First-principles data

scandium gallium niobium oxide (ScGaNb2O8) (space group P-1), 2/2 superlattice | LAK (remark: doubtful: it includes the strain energy of another functional's geometry) | formation energy -3.07 eV per atom
KAuAl2O4 (space group P-3m1), 2 + 2 superlattice | DFT-r2SCAN | hole mass (harmonic mean over directions) 4.197 m_e
calcium dioxide (CaO2) (space group I4/mmm) | DFT-HSE06 | volume 12.3 Å³ per atom
Al2 Co1 Fe1 Ir2 Mn2 (space group P-4m2) | PET-OMat-S (machine-learned potential) | elastic constant C44 133.4 GPa | highest zone-centre vibration of the computed cell 352.5 cm⁻¹ | Poisson's ratio (Hill average) 0.293 | longitudinal speed of sound in a polycrystal 5.475 km/s | transverse speed of sound in a polycrystal 2.963 km/s | elastic Debye temperature 421.5 K
Ni3Cu (space group C2/m) | PBEsol+DMFT | largest lasting moment of a d shell in the paramagnet 0.315 μB | largest instantaneous moment of a d shell 1.023 μB | mass enhancement of the quasiparticles 2.200
chromium boride (Cr2B3) (space group Cmcm) | DFT-PBEsol | lattice constant a 2.894 Å | lattice constant b 18.05 Å | lattice constant c 2.929 Å | density 5.922 g/cm³ | mean distance to the nearest neighbour 1.900 Å | mean distance from Cr to its 7 nearest neighbours 2.183 Å; vs measured: a = 3.018, b = 18.13, c = 2.951 Å (powder, X-ray diffraction, on the paper's own axes), density = 5.6 g/cm³ (orthorhombic)
Ba1 Ca1 O6 Pb1 Zr1 (space group C2/m), 2/2 superlattice | SevenNet-l3i5 (machine-learned potential) | formation energy -2.45 eV per atom
manganese zinc molybdenum oxide (MnZnMo2O8) (space group P2), 1/1 superlattice | SevenNet-0 (machine-learned potential) | volume 11.7 Å³ per atom